DFT results

Crystal  Symmetry  System  Method  Remark  Result  experiment
tetragonal K2ClF  P4/mmm  -  LDA  -  K0 28 GPa  -
ZrPtS4  P2/m  -3% uniaxial strain along [010]  GW (G₀W₀@PBE)  -  calculated minimum direct band gap 1.233 eV  -
orthorhombic TaReMo2P4  Pmm2  biaxially strained by -2% in the (001) plane  GGA-PBE  -  DOS within ~0.2 eV of EF 0.346 states/eV per atom; E_strain 16.21 meV per atom; mean in-plane stress σ∥ (positive = tensile) -9.056 GPa  -
hexagonal Ge3Hf3N8  P-6  -  GGA-PBEsol  -  hole conductivity effective mass (directional harmonic mean) 1.293 mₑ  -
monoclinic ordered SnSe0.5Te0.5  Cm  uniaxial strain ∥ [001]: +1.5%  GGA-PBEsol  -  d_max from Te to its first coordination shell 3.242 Å; average lateral strain -0.481 %  -
brucite (MgH2O2)  -  -  LDA  without LO-TO splitting  highest Γ-point phonon frequency 3658 cm⁻¹  highest zone-centre phonon = 3698 cm⁻¹ (brucite, A2u O-H stretch, IR-active)
rhombohedral ScInO3  R3c  biaxially strained by -4.5% in the (0001) plane  r²SCAN  without LO-TO splitting  highest Γ-point phonon frequency 697 cm⁻¹  -
tetragonal HfNbC2  P4/mmm  ε_biax = +1.6% in the (100) plane, all other strains zero  PET-MAD-S 1.6 (machine-learned potential)  -  E_strain 11.20 meV per atom; mean in-plane stress σ∥ (positive = tensile) 9.200 GPa  -
monoclinic ZrVC2  C2/m  uniaxial strain ∥ [100]: +0.8%  r²SCAN  -  DOS within ~0.2 eV of EF 0.433 states/eV per atom; E_strain 0.786 meV per atom; uniaxial stress σ (positive in tension) 2.809 GPa  -
monoclinic ordered WS1.25Se0.75  Pm  biaxially strained by +3% in the (001) plane  GW (G₀W₀@PBE)  -  calculated band gap 0.92 eV  -
orthorhombic VIrSi2  Pmc2_1  biaxially strained by -3% in the (001) plane  r²SCAN  -  DOS within ~0.2 eV of EF 0.449 states/eV per atom; E_strain 24.16 meV per atom; mean in-plane stress σ∥ (positive = tensile) -9.643 GPa  -
BiInSeTe2  -  sheet  PW91  doubtful  valence band maximum below the vacuum level 4.88 eV  -
hexagonal titanium(IV) oxide  P6_222  -  GGA-PBE  -  electron band mass 1.20 mₑ  TiO2 (anatase, I41/amd): electron mass = 1 m_e (smallest effective mass, slightly oxygen-deficient)
PtCoSi2  Pmc21  -1.2% uniaxial strain along [100]  PET-OMat-S (machine-learned potential)  -  E_strain 0.461 meV per atom; uniaxial stress σ (positive in tension) -0.907 GPa  -
monoclinic Ge6SeTe5  Cm  biaxially strained by -2% in the (001) plane  r²SCAN  -  cell volume per atom 26.7 Å3/atom  -
trigonal CdPbAsCl  P3m1  external pressure of 4.5 GPa  rev-vdW-DF2  -  DOS within ~0.2 eV of EF 0.193 states/eV per atom  -
Li3Ag5  P3m1  -  PET-OMat-S (machine-learned potential)  -  formation energy -0.09 eV/atom  -
orthorhombic CaGe  Cmcm  -  LDA  -  DOS within ~0.2 eV of EF 0.440 states/eV per atom; average Fermi velocity 4.053 10⁵ m/s  -
wurtzite indium monoantimonide  -  -  LDA  -  cell volume per atom 33.8 Å3/atom  InSb (F-43m): volume = 33.98 Å³/atom (diffraction)
Sr5Sb3O12  P-1  +1.6% uniaxial strain along [010], other dimensions held  GGA-PBE  -  average nearest-neighbour interatomic distance 2.158 Å; shortest center-to-vertex distance in the Sr coordination polyhedron 2.392 Å; d_max from Sr to its first coordination shell 3.112 Å  -
tetragonal zirconium orthogermanate  I-4m2  external pressure of 8 GPa  GW (G₀W₀@PBE)  -  calculated minimum direct band gap 5.717 eV  -
rutile vanadium(IV) oxide  -  biaxially strained by +0.8% in the (100) plane  r²SCAN  -  DOS within ~0.2 eV of EF 0.447 states/eV per atom; spin polarization ratio near the Fermi energy 100 %; largest single-site spin moment (m_max) 1.112 Bohr magnetons  -
monoclinic Y6ScGaN8  C2/m  -  PET-OMat-S+D3(BJ) (machine-learned potential)  -  lowest optical-branch frequency at the BZ center (negative for an imaginary mode) -53.57 cm⁻¹  -
rock salt zinc monoxide  -  -  GGA-PBE  -  average high-frequency dielectric constant 5.534  ZnO (wurtzite, P63mc): electronic permittivity = 3.75
A15 Nb3Ga  Pm-3n  -  MACE-MPA-0 (machine-learned potential)  -  formation energy -0.21 eV/atom  -
trigonal ZrTaTe4  P-3m1  uniaxial strain ∥ [11-20]: +1.5%  LDA  -  cell volume per atom 26.1 Å3/atom  -
tetragonal ordered In0.4Ga0.6As  I-4m2  -  PBE0  -  calculated minimum direct band gap 1.428 eV  In0.4Ga0.6As (alloy, F-43m): band gap = 0.9 eV (polycrystal, direct, n-type, extrapolated to 0 K, optical absorption)
Na4CuPdF8  P-1  -0.8% biaxial strain in the (100) plane  MACE-MPA-0 (machine-learned potential)  -  cell volume per atom 13.6 Å3/atom  -
Ni4GeSi3  Amm2  -  GGA-PBEsol  -  DOS within ~0.2 eV of EF 0.293 states/eV per atom  -
rhombohedral nickelous oxide  R-3m  biaxially strained by +3% in the (0001) plane  rigid-ion Morse (force field)  -  cell volume per atom 9.6 Å3/atom  unstrained NiO (Fm-3m): volume = 9.08 Å³/atom (diffraction)
Ga2AlInO6  R3  at 2 GPa  GGA-PBEsol  -  cell volume per atom 10.0 Å3/atom  -
Cr4ZnSiC2  P-6m2  +0.8% biaxial strain in the (0001) plane  GGA-PBEsol  -  (0001) out-of-plane strain -0.643 %  -